First-principles data

When Cs2Na2ZrS3Se (P1) (on the lattice of Cs2Ag2ZrS3Se) is calculated with HSE, the calculated band gap is 3.57 eV.

We ran DFT-LDA on BaCu2GeS4 (No. 152) (+1.6% (0001) biaxial strain, out-of-plane dimension fixed) and found that its calculated band gap is 0.87 eV. Experiment gives unstrained BaCu2GeS4 (P3121) a band gap of 2.47 eV (powder).